Computed values

vdW-DF-cx run on C15 ZrV₂ finished: volume = 16.0 Å³ per atom; vs measured: volume = 17.23 Å³/atom (diffraction)